Computed values

LiZr4Se8(0001) surface (#166); DFT (r2SCAN); energy of nitrogen adsorption with the regularized-restored SCAN (r²SCAN) functional 0.35 eV
CuBeGaSe3(0 1 0) surface (#8); r²SCAN+rVV10; semilocal EA 3.64 eV; ionization potential (semilocal DFT) 4.85 eV
rock-salt ScSe (#225); DFT (PBEsol); surface energy of the most stable facet and termination 0.44 J/m2; Φ (lowest-energy face, lowest-energy termination) 3.19 eV
ordered Sc1.5Ga0.5N (#194); DFT (r2SCAN); net spin moment 0.0 μ_B/atom
ScMn4Al8(1 1 1) surface (#139); DFT (r2SCAN); specific surface energy 1.6 J/m2
BaMgP2O7 (#14); an estimate of Ce³⁺'s light (PBEsol ΔSCF and a learned potential's force constants, scaled to measurement); estimated Ce³⁺ 5d→4f emission energy 4.28 eV
LiLuF4 (#88); an estimate of Ce³⁺'s light (PBEsol ΔSCF and a learned potential's force constants); estimated Stokes shift of the Ce³⁺ emission 0.11 eV; estimated PL linewidth of each Ce(III) doublet component at T = 300 K 134 meV
Ag13Ga5 (#6); r²SCAN+rVV10; shear modulus 36 GPa; elastic modulus 97 GPa
Cd8Zn3OsTe12 (#1); DFT (r2SCAN); incompressibility 44 GPa
ZrTaRu2(2 1 2) surface (#123); DFT (r2SCAN); work function φ 3.8 eV
Mn2FeCr3O8 (#166), neutral V_O center; r²SCAN+U; ΔM_tot per vacancy 0.00 Bohr magnetons
CaLaZn4 (#44); r²SCAN+rVV10; elongation of the equilibrium morphology 1.16; particle flatness (Wulff model) 1.082; relative area of the most exposed facet family in the Wulff construction 37 %; average surface energy γ_avg of the Wulff particle 1.05 J/m2; E_form (5 nm NP) -0.170 eV per atom; sphericity of the equilibrium crystal shape 0.93
PbLu2O2 (#139); DFT (r2SCAN); mass density 10.10 g/cm^3; formation energy ΔE_cp relative to the most competing phases -24 meV per atom; crystal binding energy relative to isolated atoms 6.17 eV per atom; DOS at the Fermi level 0.21 per eV per atom
Hf2N(1 1 1) surface (#136); DFT (PBEsol); work function φ 4.1 eV
Ba3GaN3 (#176); hybrid DFT (HSE06); calculated smallest direct gap 1.28 eV; calculated band-gap energy (incl. SOC) 1.17 eV
Fe3GaAl (#166); DFT (r2SCAN); mass density 6.43 g/cm^3; formation energy ΔE_cp relative to the most competing phases 110 meV per atom; crystal binding energy relative to isolated atoms 4.16 eV per atom; DOS at the Fermi level 0.47 per eV per atom
TlSrO2 (#65); hybrid DFT (HSE06); calculated smallest direct gap 1.67 eV; calculated band-gap energy (incl. SOC) 0.67 eV
Na2GeS3 (#14); r²SCAN+rVV10; net spin moment 0.0 μ_B/atom
Li2MgSiSe4 (#31); DFT (r2SCAN); mass density 3.36 g/cm^3; formation energy ΔE_cp relative to the most competing phases -1 meV per atom; crystal binding energy relative to isolated atoms 3.60 eV per atom
γ-TiAl(1 0 1) surface; the study of adsorption in the RPA (on RPBE's orbitals and structures); RPA energy of atop CO relative to its most stable non-atop site 0.20 eV
Ca3Ga2P4 (#15), temperature: 1200; PET-MAD, by classical dynamics at 300 K; linear thermal expansivity at 300 K by molecular dynamics using a universal machine-learned force field 14.3 10⁻⁶/K
NaCl-type CaSe; hybrid DFT (HSE06); calculated E_gap 3.0 eV; vs experimental value: band gap = 3.85 eV (NaCl type, single crystal, 2 K, indirect, X conduction band to Γ valence band)
Pu2BeSi3(1 1 1) surface (#69); RPBE; RPBE ΔE_ads(*H) -0.44 eV
Ag2HgGeTe2S2 (#5); DD-RSH-CAM with spin-orbit coupling; calculated DD-RSH-CAM minimum direct gap minus fundamental gap 0.03 eV